DFT results

Compound & Space group & System & measured & Method & Remark & Calculated bandgap energy [eV] \\
\hline
zinc-blende HfC & F-43m & at 12 GPa & - & PW91 & - & 0.28 \\
ZrSiO4 & P-4m2, No. 115 & - & ZrSiO4 (amorphous): band gap 6.0 eV & GGA-PBEsol & - & 2.08 \\
rock-salt SrTe & Fm-3m & -1.6% biaxial strain in the (001) plane & unstrained SrTe (Fm-3m): smallest direct gap 3.6 eV (optical spectroscopy) & LDA & - & 1.31 \\
InGaAl2Sb4 & P-4m2, No. 115 & - & - & revPBE & - & 0.36 \\
InAlSe3 & R-3c, No. 167 & - & - & GGA-PBE & - & 0.00 \\
InGaO3 & Cm & +1.5% uniaxial strain along [010], other dimensions held & unstrained InGaO3 (β-Ga2O3 type, C2/m): band gap 3.3 eV (approximate) & GGA-PBEsol & - & 1.35 \\
Sc3In2AlN6 & P3m1, No. 156 & under biaxial strain of +1.5% in the (0001) plane & - & GW (G0W0@PBE) & - & 1.75 \\
InGa4P3As2 & R3m, No. 160 & - & - & GGA-PBEsol & - & 0.71 \\
SnGe7Pb4 & Cm, No. 8 & - & - & HSE & - & 0.00 \\
NaLiNb2O6 & R3, No. 146 & at a pressure of 4 GPa & - & HSE06@PBE & - & 5.12 \\
BaCaMg4P4 & P2/m, No. 10 & under biaxial strain of +3% in the (100) plane & - & HSE06@PBE & - & 1.86 \\
D022 TiAl3 & I4/mmm & +3% biaxial strain in the (001) plane & unstrained TiAl3 (phase not stated): band gap 0 eV (metallic, no gap) & GGA-PBEsol & - & 0.00 \\
Sn4GeSeTe4 & R3m & at 4.5 GPa & - & HSE & doubtful: the step to a band edge, which was taken from another method's bands, may not hold here & 0.18 \\
TiSiO4 & F-43m, No. 216 & - & - & GGA-PBE & - & 4.04 \\
Cd2SeTe & P3m1 & - & - & HSE06+D4+SOC & - & 0.77 \\
Ca4PdO6 & R-3c & -2.4% biaxial strain in the (0001) plane & - & r²SCAN & - & 2.17 \\
tetragonal BiOI & - & - & band gap 1.78 eV (p-type) & PBE+D3 & - & 1.55 \\
CoFe & Cmmm, No. 65 & under biaxial strain of -1% in the (001) plane & unstrained CoFe (phase not stated): band gap 0 eV (metallic, no gap) & revPBE & - & 0.00 \\
Cu2InGaO4 & P-3m1, No. 164 & at a pressure of 6 GPa & - & HSE & - & 2.01 \\
AuCu2Sn3 & P-3m1 & - & - & LDA (VWN) & - & 0.00 \\
GaAl2PAs2 & P3m1, No. 156 & at a pressure of 6 GPa & - & GW (G0W0@PBE) & - & 1.74 \\
Ca2SnPI3 & P4/mmm, No. 123 & - & - & r²SCAN & - & 0.00 \\
TaCu & C2/m, No. 12 & under biaxial strain of +2% in the (010) plane & - & LDA (VWN) & - & 0.00 \\
Li2ZnTiH8 & P-1, No. 2 & at a pressure of 15 GPa & - & PBE0 & doubtful: the run may have ended in a false, metastable or unconverged electronic or spin state & 0.00 \\